Calculated properties

DFT (LDA) gives monoclinic BiIn2LaTe4 in P2/m, monoclinic ((001) in-plane biaxial strain of +2.4%) a lowest q = 0 optical phonon frequency ν_opt (minus sign if imaginary) of 17.56 cm⁻¹.

MACE-MPA-0 (machine-learned potential) gives HgZn3STe3 in P3m1 (+2.4% biaxial strain in the (10-10) plane, other dimensions held) a strain energy E_s of 10.01 meV per atom and a half-trace of the in-plane stress tensor (compression negative) of 2.167 GPa.

When unstrained BaO2Zn (P3121) is measured, the volume is 16.84 Å³/atom (diffraction). hybrid DFT (HSE06) gives orthorhombic BaO2Zn in Cmcm, orthorhombic ((010) in-plane biaxial strain of -1%) a V/N of 15.3 Å³ per atom.

MACE-MPA-0 (machine-learned potential) predicts that orthorhombic C2SiTiW2 in Amm2, orthorhombic (remark: without LO-TO splitting) has a highest Γ-point phonon frequency of 570 cm⁻¹.